Calculated properties

r2SCAN predicts that Ba3Zr2O7 in I4/mmm has a volume of 16 Å³ per atom.

r2SCAN predicts that VMo3 in Fm-3m has a volume of 15 Å³ per atom.

r2SCAN+rVV10 predicts that orthorhombic S6 Si1 Sn2 in #72 has a volume of 27 Å³ per atom.

r2SCAN gives Ti3O4F in C2/m a volume of 11 Å³ per atom.

r2SCAN0 predicts that Sr23Ca8CuO32 in Pmmm has a volume of 16 Å³ per atom.

r2SCAN gives K2CuSb in Cmcm a volume of 32 Å³ per atom.

r2SCAN gives tetragonal Al1 Mn1 Ni6 in #123 a volume of 11 Å³ per atom.

r2SCAN gives hexagonal Ru1 Sb3 Zr5 in #193 a volume of 21 Å³ per atom.

r2SCAN predicts that NdCo2Ge2 in I4/mmm has a volume of 17 Å³ per atom.

r2SCAN gives In12(NF6)(PF6)11 in P-3m1 a volume of 15 Å³ per atom.

r2SCAN gives monoclinic Al2 Mn2 Sb1 in #12 a volume of 17 Å³ per atom.

r2SCAN+rVV10 gives rhombohedral In1 S3 Si1 in #148 a volume of 22 Å³ per atom.

r2SCAN gives cubic zirconium (Zr) in #229 (without spin polarization) a volume of 23 Å³ per atom. Experimentally, Zr (P63/mmc) has a volume of 23.28 Å³/atom (diffraction).

r2SCAN predicts that rock-salt lanthanum phosphide has a volume of 28 Å³ per atom. In experiments on it, the volume is 27.34 Å³/atom (diffraction).

r2SCAN predicts that orthorhombic Rh1 Sr4 in #64 has a volume of 45 Å³ per atom.

r2SCAN predicts that tetragonal Pd7 Sb16 Sm8 Tl1 in #119 has a volume of 24 Å³ per atom.